Q: What does rev-vdW-DF2 give for 12H-cadmium(II) iodide (space group P3̄m1)?
A: The atomic volume is 36 Å3/atom.
In the lab, CdI2 (P3m1) shows a volume of 35.47 Å³/atom (diffraction).

Task: estimate the HSE result for Na₂LiCa₆N₃Te₃ (space group C2/m).
Answer: atomic volume 22 Å3/atom

Q: What does r²SCAN give for Fr₂RbNbTe₄ (space group I4̄2m)?
A: The atomic volume is 49 Å3/atom.

Task: estimate the non-SCC DFTB (tight binding) result for 4H-silicon carbide (space group P6₃mc).
Answer: atomic volume 11 Å3/atom
Experimentally, SiC (R3m) has a volume of 10.36 Å³/atom (diffraction).

Q: What does SOGGA give for TaMoRuCo₅ (space group Amm2)?
A: The atomic volume is 12 Å3/atom.

Task: estimate the r²SCAN result for La₃AuGa₃Ge₂ (space group P6̄2m).
Answer: atomic volume 23 Å3/atom

Q: What does r²SCAN give for ZrTa₄Co (space group P4/mmm)?
A: The atomic volume is 17 Å3/atom.

Task: estimate the r²SCAN result for Ti₂TaMn₃ (space group P4/mmm).
Answer: atomic volume 13 Å3/atom

Q: What does GGA-PBEsol give for In8Sn (space group I4/mmm)?
A: The atomic volume is 25 Å3/atom.

Task: estimate the r²SCAN result for HfTa₂Co₄Ge₂Si₂ (space group Immm).
Answer: atomic volume 13 Å3/atom

Task: estimate the GGA-PBEsol result for La₂RhPtP₂ (space group P6̄m2).
Answer: atomic volume 20 Å3/atom

Q: What does r²SCAN give for YTiF₆ (space group Fm3̄m)?
A: The atomic volume is 18 Å3/atom.